First-principles data

With DFT (PBE), we obtain for the (110) beta-lithium antimonide surface (slab thickness = 18.5 Å) a surface formation energy of 0.53 J/m².
With PBE+D3(BJ), we obtain for the (110) chalcopyrite cadmium germanium arsenide surface (space group I-42d, tetragonal) (slab thickness = 8.4 Å) an ionization potential (IP) of 4.93 eV.
In the lab, SrF2 (Fm-3m) shows an ionisation energy of 10.96 eV (printed as work function, counted from valence band top). Calculations on a (111) slab of strontiofluorite (strontium fluoride) (slab thickness = 10.1 Å) with HSE06@PBE yield an ionization potential (IP) of 9.48 eV.
With DFT (r2SCAN), we obtain for a substitutional germanium atom in 2H-silver (1/36 substitution) (remark: doubtful) a ΔE_sub of 0.32 eV.
With DFT (r2SCAN), we obtain for AlB3Sb2As2 (space group Cmm2, orthorhombic) (remark: doubtful: it includes the strain energy of another functional's geometry) a ΔE_f of 0.23 eV atom⁻¹.
With DFT (PBE), we obtain for a sheet of Mo3WTe8 a density of states N(E) averaged over approximately E_F ± 0.4 eV of 0.282 states/eV per atom and an alloy formation energy referenced to the corresponding MoTe2 and WTe2 sheets of -0.491 meV per atom.
Calculations on NaAgSe (space group P4/nmm, tetragonal) with DFT (r2SCAN) yield a unit-cell parameter a of 4.629 Å and a lattice constant c of 6.528 Å.
With MACE-MPA-0 (machine-learned potential), we obtain for the (110) β-silicon carbide surface (film thickness: 9.2 Å, termination: H) a surface energy γ relative to the bulk crystal and gas-phase H2 of -0.392 J/m².
Calculations on a neutral S interstitial in Al2S3 (space group R-3c) (30-atom cell, S-rich) with DFT (r2SCAN) (remark: doubtful: it includes the strain energy of another functional's geometry) yield a formation energy E_f of 3.38 eV.
With PET-OMAD-S (machine-learned potential), we obtain for a neutral tellurium vacancy (site 3 of 3) in Pb4SnSe2Te3 (space group Cm, monoclinic) (30-atom host supercell, chemical potentials taken from the elemental phases) a formation energy E_f of 1.88 eV.
Calculations on L10 PdAu with DFT (r2SCAN) yield a mixing energy relative to Au and Pd in the Fm-3m structure of -97.83 meV per atom.
With DFT (PBE), we obtain for the (100) ordered Ga0.5Al0.5P surface (space group Pmn21, orthorhombic) (slab thickness = 7.7 Å) (remark: doubtful: it includes the strain energy of another functional's geometry) a surface formation energy of 0.76 J/m².
Calculations on a free-standing 2D crystal of ordered GeSe0.5Te0.5 (space group Pmc21, orthorhombic) (layer number N = 1) with rev-vdW-DF2 yield an ionization potential (IP) of 4.50 eV.
With DFT (LDA), we obtain for MnFe2Ni3 (space group P2/m, monoclinic) a total magnetic moment per atom of 1.36 μB per atom.
With DFT (PBEsol), we obtain for WMoSi4 (space group P4/mmm) a cell volume per atom of 13.4 Å3/atom.
Calculations on the (110) W2MoSi6 surface (space group Fmmm, orthorhombic) (slab thickness = 7.9 Å) with MACE-MPA-0 (machine-learned potential) yield a surface formation energy of 2.40 J/m².
With PET-OMat-S (machine-learned potential), we obtain for Cd3ZnSe4 (space group Pc) a cell volume per atom of 28.2 Å3/atom.
With DFT (PBE), we obtain for niobium on the tantalum site in BaTaO3 (space group Pm-3m, cubic) (25% Nb doping) a density of states N(E) averaged over approximately E_F ± 0.4 eV of 0.247 states/eV per atom.
With DFT (PBE), we obtain for a neutral Ga vacancy in rhombohedral LaGaO3 (space group R-3c) (30-atom cell) a net μ_spin per cell of 3 Bohr magnetons and a largest atomic spin magnetic moment of 0.416 Bohr magnetons.
Calculations on the (11-20) BeZn2SSe2 surface (space group P3m1, trigonal) (slab thickness = 7.6 Å) with hybrid DFT (HSE06) yield a computed bandgap of 3.59 eV.
With PBE+D3(BJ), we obtain for WNbS3Te (space group P3m1) a unit-cell parameter a of 3.230 Å and a lattice constant c of 12.77 Å.
As measured, CuInSe2 (chalcopyrite, I-42d) has an electron affinity of 4.6 eV (300 K). Calculations on the (110) α-copper indium diselenide surface (slab thickness = 12.2 Å) with DFT (r2SCAN) yield a CBM depth below vacuum of 4.42 eV.
Calculations on Cs6OCl4 (space group R-3c, rhombohedral) with hybrid DFT (HSE06) yield a computed maximum gap around the Fermi energy of 3.438 eV and a computed energy separation between the highest filled and lowest empty states of 3.438 eV.
With DFT (PBE), we obtain for InAl5N6 (space group Cm, monoclinic) a mean interatomic distance between aluminum and its 4 nearest neighbouring atoms of 1.923 Å.
Calculations on ordered Ta0.5Nb0.5PO5 (space group P4mm, tetragonal) with DFT (PBE) yield a cell volume per atom of 12.4 Å3/atom.
Experiment gives WS2 (R3m) an electron affinity of 3.62 eV (film, 1 layer, inverse photoemission with UPS). Calculations on a free-standing 2D crystal of tungstenite (tungsten disulfide) (space group P63/mmc, hexagonal) (4-layer) with DFT (LDA) yield a CBM depth below vacuum of 4.40 eV.
With DFT (PBEsol), we obtain for carbon on the nitrogen site (site 3 of 6) in Zn6WTeN8 (space group Pm, monoclinic) (12.5% C doping) a computed maximum gap around the Fermi energy of 1.025 eV and a computed energy separation between the highest filled and lowest empty states of 0.000 eV.
In the lab, InSb (F-43m) shows a volume of 33.85 Å³/atom (diffraction). With MACE-MPA-0 (machine-learned potential), we obtain for indium antimonide-I a cell volume per atom of 36.1 Å3/atom.
With PET-MAD-S 1.6 (machine-learned potential), we obtain for YSc2N3 (space group Immm, orthorhombic) a lowest zone-center optical phonon frequency (negative if imaginary) of 183.2 1/cm.
Calculations on a neutral aluminum vacancy (site 5 of 6) in ordered AlP0.5As0.5 (space group P3m1, trigonal) (48-atom supercell) with DFT (LDA) (remark: doubtful: the moment doesn't fit the electron count, so bands are partly filled on this k-mesh) yield a net μ_spin per cell of 1.222 Bohr magnetons and a largest atomic spin magnetic moment of 0.128 Bohr magnetons.
With MS2, we obtain for a sheet of SnGeTe2Se2 (remark: doubtful: it includes the strain energy of another functional's geometry) a ΔE_f of -0.08 eV atom⁻¹.
Calculations on a neutral phosphorus vacancy (next to 1 Al, 1 Ga and 2 In) in ordered In0.5Al0.25Ga0.25P0.75As0.25 (space group Amm2, orthorhombic) (32-atom host supercell, chemical potentials taken from the elemental phases) with DFT (r2SCAN) yield a formation energy E_f of 3.24 eV.